According to PBE+D3(BJ), monoclinic BiSbTe<sub>3</sub> (space group P2/m, no. 10) (remark: doubtful: the gap is so narrow that the bands may be crossed or inverted) has a computed bandgap of 0.14 eV.
At the GGA-PBEsol level, cubic BaPaO<sub>3</sub> (space group Pm-3m, no. 221) shows a computed bandgap of 0.00 eV.
According to GGA-PBEsol, tetragonal Hf<sub>4</sub>CN (space group I-4m2, no. 119) ((001) biaxial strain, ε = -2.25%) has a computed bandgap of 0.00 eV.
According to HSE06@PBE, trigonal Cd<sub>2</sub>HgZn<sub>3</sub>Te<sub>6</sub> (space group P3m1, no. 156) has a computed bandgap of 1.17 eV.
According to HSE06@PBE, hexagonal boron nitride (uniaxial [1-100] strain of -2%) has a computed bandgap of 4.86 eV. As measured, unstrained BN (hexagonal, P63/mmc) has a band gap of 6.0 eV (direct).
At the GGA-PBEsol level, monoclinic Cd<sub>2</sub>Sn<sub>4</sub>S<sub>3</sub>Se<sub>3</sub> (space group P2/m, no. 10) shows a computed bandgap of 0.00 eV.
According to GLLB-SC, monoclinic CdZn<sub>2</sub>O<sub>3</sub> (space group Cm, no. 8) (uniaxial [100] strain of +1.5%) has a computed bandgap of 1.50 eV.
According to HSE, rhombohedral HgCd<sub>4</sub>S<sub>3</sub>Se<sub>2</sub> (space group R3m, no. 160) has a computed bandgap of 1.09 eV.
At the GW (G₀W₀@PBEsol) level, cubic barium zirconium oxide (uniaxial [001] strain of +2.25%, laterally clamped) shows a computed bandgap of 4.61 eV. When unstrained BaZrO3 (cubic perovskite, Pm-3m) is measured, the band gap is 5.3 eV.
At the GGA-PBE level, tetragonal Cd<sub>2</sub>SSe (space group P-4m2, no. 115) shows a computed bandgap of 0.70 eV.
According to HSE06@PBE, hexagonal magnesium telluride (MgTe) (space group P6<sub>4</sub>22, no. 181) has a computed bandgap of 2.60 eV. As measured, MgTe (zincblende, F-43m) has a band gap of 3.4 eV (direct, low temperature).
At the GLLB-SC level, Bi2GaInS6 (space group P-6m2) shows a computed bandgap of 1.03 eV.
At the HSE06@PBE level, rhombohedral Ga<sub>3</sub>AlO<sub>6</sub> (space group R3, no. 146) shows a computed bandgap of 5.07 eV. Experiment gives Al0.5Ga1.5O3 (alloy, monoclinic beta, C2/m) a band gap of 5.15 eV (film, XPS energy loss onset).
According to PBE+D3(BJ), Ba3SnS5 (space group I4/mcm) (+2% biaxial strain in the (001) plane) has a computed bandgap of 1.53 eV.
According to r2SCAN+rVV10, Na4IrO4 (space group I4/m) (at 5 GPa) has a computed bandgap of 0.00 eV.
According to HSE06@PBE, monoclinic Zn<sub>4</sub>SiS<sub>6</sub> (space group Cc, no. 9) (in the unit cell of Cd<sub>4</sub>SiS<sub>6</sub>) has a computed bandgap of 2.61 eV.
At the HSE level, orthorhombic HfZr<sub>2</sub>TiO<sub>8</sub> (space group C222, no. 21) (+1.5% shear deformation between [010] and [100]) shows a computed bandgap of 4.63 eV.
According to r2SCAN+rVV10, monoclinic SnReSe<sub>4</sub> (space group P2/m, no. 10) has a computed bandgap of 0.00 eV.
At the GGA-PBEsol level, monoclinic PtSn<sub>2</sub>Nb<sub>2</sub>S<sub>10</sub> (space group Cm, no. 8) (+4.5% shear deformation between [001] and [010]) (remark: doubtful: the cells may differ in a second way, such as a distortion that only some of them made, so their differences needn't come from the stated change) shows a computed bandgap of 0.16 eV.
At the GGA-PBE level, Cd4As2S (space group P3m1) (-3% biaxial strain in the (0001) plane, other dimensions held) shows a computed bandgap of 0.00 eV.
According to PBE+D3(BJ), a sheet of diantimony tritelluride (Sb<sub>2</sub>Te<sub>3</sub>) (biaxial strain ε<sub>∥</sub> = +0.5%) has a computed bandgap of 0.71 eV.
At the GW (G₀W₀@PBE) level, trigonal InGaP<sub>2</sub> (space group P3m1, no. 156) (uniaxial [11-20] strain of +2%) shows a computed bandgap of 1.19 eV. Measurements on unstrained Ga0.5In0.5P (alloy, F-43m) find a band gap of 1.9 eV (298 K, direct, random alloy (disordered Ga/In)).
According to r2SCAN+rVV10, orthorhombic TiTa<sub>2</sub>MoAl<sub>8</sub> (space group Imm2, no. 44) has a computed bandgap of 0.00 eV.
At the HSE level, cubic Al<sub>3</sub>InN<sub>4</sub> (space group P-43m, no. 215) shows a computed bandgap of 3.61 eV.